Simulation summary

Formula, Space group, System, expt., Functional, Remark, Highest spin moment of any atom [Bohr magnetons]
CsNiCl₃, "P6₃/mmc, no. 194", -, "ordered moment 1.1 μB (for Ni, neutron diffraction)", LDA, -, 1.405
MnAl₂O₄, "I4₁/amd, no. 141", -, "MnAl2O4 (spinel, Fd-3m): ordered moment 3.58 μB (for Mn, 4.2 K, tetrahedral site, inversion 0.042, not corrected for inversion, neutron diffraction)", r²SCAN+rVV10, -, 3.930
ramsdellite MnO2, Pnma, "(100) surface, 4.5 Å film", -, LDA, not the ground state, 2.283
AuScO₂, "R-3m, no. 166", "Pb replacing Sc, substituted fraction x = 1/7", -, PBE, -, 0.070
zinc-blende GdO, -, "Zr replacing Gd, substituted fraction x = 1/16", -, HSEsol, -, 6.985
InSe, -, "Sn substituting for In in a sheet, 1 in 24", -, HSE06+D3(BJ), -, 0.119
NaCo₅O₃F₅, "Cm, no. 8", -, -, r²SCAN, not the ground state, 2.535
SnSiO₄, "C222₁, no. 20", "Cl replacing O (site 2 of 2), 6.25% Cl doping", -, PBEsol, doubtful, 0.338
LuSi₂NbO₈, "I-4m2, no. 119", "Fe replacing Si (site 1 of 2), substituted fraction x = 1/6", -, PBE, -, 3.160
Li2CoCl4, Cmmm, -, "ordered moment 2.1 μB (for Co, 1.5 K, zero-field neutron powder diffraction)", revTPSS, -, 2.563
CrSBr, "Pmmn, no. 59", -, "ordered moment 3.09 μB (for Cr, at 1.8 K, by neutron diffraction, on a powder)", r²SCAN+rVV10, -, 2.778
(11-20)-oriented O3-type NaCrS₂ surface, -, 5.3-Å-thick slab, -, PBE, -, 2.966
InGaO₃, "R3c, no. 161", "Mo replacing In, 25% Mo doping", -, PBEsol, doubtful, 1.539
Zn2SSe, P-4m2, "neutral Zn-on-S antisite, 32-atom cell", -, revTPSS, -, 0.225
1T-Li₂MnO₂, -, "N replacing O, 16.7% N doping", -, PBEsol, "doubtful: differences from other cells or methods may come from unequal k-meshes, smearings or other settings", 3.753
CrSiTe₃, "R-3, no. 148", "nanosheet, number of layers: 1", -, HSE06, -, 3.405